Computed values

Q: What does GGA-PBEsol give for TiTa2NbO8 in #44?
A: The electronic density of states near the Fermi level (within about 0.4 eV) is 0.499 states/eV per atom and the degree of spin polarisation around EF is 10.04 %.

In experiments on KLaTiO4 (P4/nmm), the band gap is 4.09 eV (powder).
Task: estimate the GGA-PBEsol result for KLaTiO4 in #129.
Answer: theoretical Eg 2.44 eV

Task: estimate the GGA-PBEsol result for cadmium replacing lithium (CdLi) (6-fold site) in Li3N in #191 (1 in 24).
Answer: substitution energy 2.22 eV

Q: What does SevenNet-0+D3(BJ) (machine-learned potential) give for Cd2ZnHgTe4 in #8?
A: The bulk modulus B is 41 GPa.

Q: What does GGA-PBEsol give for alpha-LiAlO2 (11-20) (8.4 Å film)?
A: The theoretical smallest direct gap is 3.553 eV.

Task: estimate the r2SCAN+rVV10 result for a slab cut parallel to the (101) plane of Ni2TlS2 (about 7 Å thick, with O for the outermost S).
Answer: net magnetic moment μ 0.47 μB/atom

Task: estimate the GGA-PBE result for InTaO2S2 (100) in #65 (13.5 Å film).
Answer: CBM depth below vacuum 7.01 eV

Task: estimate the GGA-PBE result for ZnCd3O4 in #221.
Answer: formation enthalpy -1.02 eV atom⁻¹

As measured, undoped Ba2ZrTiO6 (alloy, Pm-3m) has a band gap of 3.3 eV (diffuse reflectance).
Q: What does PBE0 give for vanadium replacing zirconium in Ba2ZrTiO6 in #225 (1 in 4) (remark: doubtful)?
A: The theoretical largest energy gap near the Fermi level is 3.286 eV.

Experiment gives GeO2 (P3221) a = 4.98 Å (quartz) and a density of 4.28 g/cm³ (hexagonal quartz-like).
Q: What does r²SCAN give for α-quartz GeO2 in P3221?
A: The cell parameter a is 4.989 Å, the lattice parameter c is 5.681 Å, the crystal density is 4.256 g/cm³, the mean NN distance is 1.746 Å and the separation of the closest pair of atoms is 1.746 Å.

Task: estimate the GGA-PBEsol result for lead replacing antimony (PbSb) in a sheet of BiSbTe3 (1 in 4).
Answer: work function φ 5.15 eV

Task: estimate the PW91 result for ZrPtSi2 (100) in #31 (8.2 Å film) (remark: doubtful: it includes the strain energy of another functional's geometry).
Answer: surface energy γ 1.19 J/m2

Q: What does GGA-PBEsol give for ScInN2 (11-20) in #156 (3.6 Å film) (remark: doubtful: it includes the strain energy of another functional's geometry)?
A: The surface energy γ is 1.40 J/m2.

Task: estimate the GGA-PBEsol result for zinc-blende GaBi (110) (9.0 Å film).
Answer: mean NN distance 2.730 Å, film thickness measured between the outermost atomic centers 7.337 Å and separation of the closest pair of atoms 2.720 Å

Task: estimate the GGA-PBEsol result for Ta2AsP in #44 (remark: without LO-TO splitting).
Answer: top zone-centre optical mode 385 1/cm

Q: What does GGA-PBEsol give for scandium replacing tungsten (ScW) in WMoS4 in #187 (1 in 4) (remark: doubtful: it includes the strain energy of another functional's geometry)?
A: The substitution energy is 0.56 eV.